First-principles data

## Ga4AsP3 (P-43m)
PBE results
VRH shear modulus G: 48.43 GPa
polycrystalline Young's modulus (Hill): 118.8 GPa
mixing energy relative to GaAs and GaP in the F-43m structure: 7.357 meV per atom
ν (Hill average): 0.226
hardness (Vickers, empirical estimate): 7.314 GPa
longitudinal acoustic velocity (polycrystalline average): 5.637 km s⁻¹

## CdZnO2 (P3m1), (11-20) surface, 5.2 Å film
PBEsol+D3(BJ) results
ionization potential: 5.86 eV

## GaAlN2 (Pm)
PBE results
a: 5.483 Å
length of lattice vector b: 3.166 Å
unit cell dimension c: 10.50 Å
lattice angle β of the conventional cell: 100.1 °

## Ca3Rh4Sn13 (Pm-3n), aluminum-for-tin substitution (Al_Sn) (12-fold site), site fraction 1/26
PBEsol results
remark: doubtful: it includes the strain energy of another functional's geometry
substitutional energy: 0.36 eV

## TiNbAlC (P-3m1), hafnium-for-niobium substitution (Hf_Nb), site fraction 1/8
PBEsol results
electronic density of states near the Fermi level (within about 0.4 eV): 0.346 states/eV per atom

## Ta3Mo5 (Im-3m)
EAM (force field) results
VRH shear modulus G: 97.55 GPa
polycrystalline Young's modulus (Hill): 257.2 GPa
elastic modulus C11: 354.7 GPa
elastic modulus C12: 176.7 GPa
elastic modulus C44: 103.7 GPa
frequency of the highest optical mode at Γ in the computed cell: 254.4 cm-1

## Cs3RbBr2I2 (I4mm)
PBEsol results
hole effective mass (harmonic mean over directions): 1.245 m_0
VRH shear modulus G: 8.02 GPa
polycrystalline Young's modulus (Hill): 20.27 GPa
frequency of the highest optical mode at Γ in the computed cell: 78.98 cm-1
mixing energy relative to Cs2BrI and Rb2BrI in the P4/mmm structure: 3.452 meV per atom
ν (Hill average): 0.264

## LaTe3, neutral lanthanum vacancy (V_La) in a sheet, 32-atom supercell, Te-rich conditions
rev-vdW-DF2 results
remark: doubtful: it includes the strain energy of another functional's geometry
energy of formation: 1.98 eV

## rhombohedral BiFeO3 (R3c)
PBE results
maximum site-projected spin moment: 3.483 Bohr magnetons
expt.: ordered moment = 3.9 μB (for Fe, give or take 0.2, including the spin that spreads onto neighbouring oxygen, at 5 K, by inelastic neutron scattering, on a single crystal)

## Ba2FeTaO6 (P4/mmm), nitrogen-for-oxygen substitution (N_O) (next to 1 Fe and 1 Ta), 16.7% N doping
PBEsol results
a: 4.037 Å
unit cell dimension c: 7.914 Å
avg. dopant–NN distance (2 neighbors): 1.907 Å
ΔV_atom/V_atom: -2.806 %

## alpha-CsCl (Pm-3m), barium-for-cesium substitution (Ba_Cs), 25% Ba doping
LDA results
remark: doubtful: a missing or small moment may come from starting with too little spin, or none
total spin magnetic moment of the cell: 0.000 Bohr magnetons
maximum site-projected spin moment: 0.000 Bohr magnetons

## AlIn3Ga2Te4S4 (Pm), neutral gallium on the sulfur site (Ga_S) (site 2 of 4), 28-atom supercell, referenced to the pure elements
r²SCAN results
energy of formation: 1.91 eV

## Ni2GeSi (110) (Pmm2), d_slab = 9.1 Å
vdW-DF-cx results
remark: doubtful: it includes the strain energy of another functional's geometry
surface energy σ: 1.23 J/m2

## berndtite (SnS2) (P-3m1), nanosheet, 4 layers thick
PBE+D3(BJ) results
cleavage energy Ecl: 0.34 J/m2

## α-quartz SiO2 (P3221), (0001) surface, 10.9 Å film
PBE results
electron affinity χ: 4.46 eV
expt.: SiO2 (amorphous): electron affinity = 0.9 eV (298 K)

## Si-II, neutral silicon interstitial (Si_i), calculated in a cell of 32 atoms
PBEsol results
displacement d_max of the most displaced host atom: 0.551 Å